Computed values

Crystal; Space group; System; experimental value; Functional; Remark; Result
ZrSeS; P3m1; on the r2SCAN+rVV10 structure; ZrSeS (P-3m1): band gap 1.46 eV (single crystal, n-type, approximate); G₀W₀@r2SCAN; -; calculated band gap 1.6 eV
antifluorite Na₂Te; -; -; volume 32.60 Å³/atom (diffraction); HSE06; -; volume 32 Å³ per atom
BaAg₂SnS₄; I222; on the r2SCAN structure; band gap 1.88 eV (orthorhombic, single crystal); r2SCAN0; -; calculated band gap 2.3 eV
hcp Sc; P6₃/mmc; -; cohesive energy 3.9 eV per atom (0 K); r2SCAN; -; cohesive energy 4.02 eV per atom
triclinic CuWO₄; -; -; ordered moment 0.67 μB (for Cu); B3LYP; -; spin moment of Cu 0.74 μB
BeTe; F4̄3m; -; electronic permittivity 7 (zinc blende, 298 K, infrared reflection); HSE06+D3; -; electronic permittivity 6.91
LuCd₄O(BO₃)₃; Cm; -; volume 11.77 Å³/atom (293 K, diffraction); r2SCAN; -; volume 12 Å³ per atom
rock-salt TiN; -; -; -; RPBE; the same as its TO mode, since it is a metal in this method; LO phonon at Γ 488 cm⁻¹
kyawthuite (BiSbO₄); C2/c; -; -; HSE06, corrected for spin-orbit coupling; -; calculated least direct gap 4.17 eV
chalcopyrite AgGaTe₂; -; -; -; r2SCAN+D3; without LO-TO splitting; highest zone-center phonon frequency 206 cm⁻¹
defect stannite HgIn₂Te₄; -; -; bulk modulus 29.9 GPa (defect stannite, single crystal, 77 K, ultrasonic); HSE06; -; bulk modulus 25 GPa
defect chalcopyrite HgGa₂S₄; -; -; -; optB88-vdW; -; formation energy -0.6 eV per atom